First-principles data

hybrid DFT (HSE06) predicts that ZnGa2SiP4 [I-42m] has a calculated smallest direct band-gap energy E_g,dir of 2.15 eV.
r²SCAN+rVV10 predicts that a (31-1) slab of K2Pb2Se3 [C2/c] (remark: perhaps lowered by a distortion) has a surface formation energy of 0.33 J/m2.
AFQMC on cohesion (with the RPA's size correction) predicts that Ba2ZnMoO6 [Fm-3m] has an E_coh (AFQMC) of 5.39 eV atom⁻¹ and a relative correlation contribution to the cohesive energy of 47.8 %.
PBEsol+DMFT at 600 K with a fixed double counting predicts that CoNb3S6 [P6322] has a relative DMFT spectral weight of the magnetic ions at the poorer gap edge (taken as 0 for no gap or a gap set by a wide band) of 0.00 %.
DFT (r2SCAN) gives Pt7InSi2 [I4/mmm] an average volume per atom of 15.7 Å^3/atom.
hybrid DFT (HSE06) predicts that Ca2BiMnO6 [P-1] has a maximum local moment m_max of 3.30 μB, a volume magnetization μ_0M of 0.00 T and an E(lowest non-FM order) − E(FM) of -15 meV per magnetic atom.
r²SCAN+rVV10 gives Rb2Sb4S7 [P-1] an average volume per atom of 30.3 Å^3/atom. In experiments on Rb2Sb4S7 (P21/c), the volume is 28.39 Å³/atom (diffraction).
DFT (r2SCAN) predicts that the (131) surface of Ta2V3B6 [Cmmm] has a work function φ of 4.45 eV.
DFT (r2SCAN) gives SmAgF4 [P-6] (remark: 4f moments left out) a magnetic moment per atom of 0.00 μB per atom.
hybrid DFT (HSE06) predicts that CaZrN2 [I4_1/amd] has a calculated E_g of 0.94 eV.
DFT (r2SCAN) gives NaScSe2 [R-3m] a relative energy of the chalcopyrite phase of 225 meV atom⁻¹.
DFT (r2SCAN) gives Co3Os [P-6m2] an incompressibility of 259 GPa.
r²SCAN+DMFT at 600 K with no U on the anions predicts that SmVO3 [Pnma] (double counting: following, kelvin: 600) (remark: 4f levels left out) has a relative DMFT spectral weight of the magnetic ions at the poorer gap edge (taken as 0 for no gap or a gap set by a wide band) of 0.00 %.
r²SCAN+U gives monoclinic Li2MnO3 a formation energy of -2.20 eV atom⁻¹. When Li2MnO3 (C2/m) is measured, the formation enthalpy is -1230 kJ/mol, or -2.13 eV/atom (powder, quoted experimental value).
r²SCAN+rVV10 gives silicon monoselenide [Fm-3m] an incompressibility of 68 GPa.
r²SCAN+DMFT at 600 K with a fixed double counting predicts that FeCoB [Fmmm] has a relative DMFT spectral weight of the magnetic ions at the poorer gap edge (taken as 0 for no gap or a gap set by a wide band) of 0.00 % and a DMFT average long-lived local moment per Fe atom of 0.97 μB.
DFT (r2SCAN) predicts that Hf4BN3 [Pm-3m] has an average volume per atom of 12.1 Å^3/atom.
DFT (r2SCAN) gives iron monogermanide [P4/mmm] a formation energy of 0.27 eV atom⁻¹.
r²SCAN, harmonic gives ThRu [Cmcm] a lowest zone-centre optical mode frequency calculated with r2SCAN (negative if imaginary) of 73 1/cm, an ω_max(Γ) (r2SCAN, no LO-TO splitting) of 148 1/cm, a lowest wavenumber of the cell-doubling phonons calculated with r2SCAN (negative if imaginary) of 20 1/cm, a r²SCAN minimum phonon frequency (negative if imaginary, otherwise set to 0) of 0 1/cm, a phonon cutoff frequency from r2SCAN of 168 1/cm and a r2SCAN phonon frequency averaged over all modes of 99 1/cm.
DFT (r2SCAN) predicts that a (20-21) slab of ScNi5 [P6/mmm] has a work function φ of 4.21 eV.
DFT (r2SCAN) predicts that BaLaPt8B2 [P6/mmm] has a crystal density of 15.14 g cm⁻³, an energy relative to competing phases of 37 meV atom⁻¹, an atomization energy per atom of 6.05 eV atom⁻¹ and a density of states at the Fermi energy of 0.25 per eV per atom.
r²SCANh gives Sr2MnZrO6 [Fm-3m] a formation energy of -3.10 eV atom⁻¹.
DFT (r2SCAN) predicts that cubic vanadium monocarbide has a formation energy of -0.53 eV atom⁻¹. In experiments on it, the formation enthalpy is -102 kJ/mol, or -0.529 eV/atom (NaCl type, 298 K).
the RPA on formation and cohesion (on r²SCAN's orbitals) predicts that CoZn [P4/mmm] has a cohesive energy in the random-phase approximation of 2.63 eV atom⁻¹.
DFT (r2SCAN) predicts that Ti4As3 [I-43d] has a magnetic moment per atom of 0.00 μB per atom.
r²SCAN+rVV10 gives Cr3S4-type tricobalt tetraselenide a formation energy of -0.32 eV atom⁻¹. As measured, Co0.75Se (alloy) has a formation enthalpy of -54.5 kJ/mol (298.15 K, recalculated from high-temperature measurements).
DFT (r2SCAN) predicts that Ba2Sn2Bi [Cmmm] has a crystal density of 6.47 g cm⁻³, an energy relative to competing phases of 45 meV atom⁻¹, an atomization energy per atom of 3.39 eV atom⁻¹ and a density of states at the Fermi energy of 0.32 per eV per atom.
DFT (r2SCAN) gives AcNiZn2 [Cmcm] a magnetic moment per atom of 0.00 μB per atom.
DFT (r2SCAN) predicts that a (110) slab of HfCu4Si2 [P4_2/mnm] has a surface formation energy of 1.83 J/m2.
DFT (r2SCAN) predicts that Sr3Sn2O7 [Cmcm] has a magnetic moment per atom of 0.00 μB per atom.
DFT-PBEsol gives TbCuGe [P6_3mc] an average volume per atom of 18.4 Å^3/atom.
hybrid DFT (HSE06) gives NaScZrO4 [Pmc21] a calculated smallest direct band-gap energy E_g,dir of 5.49 eV.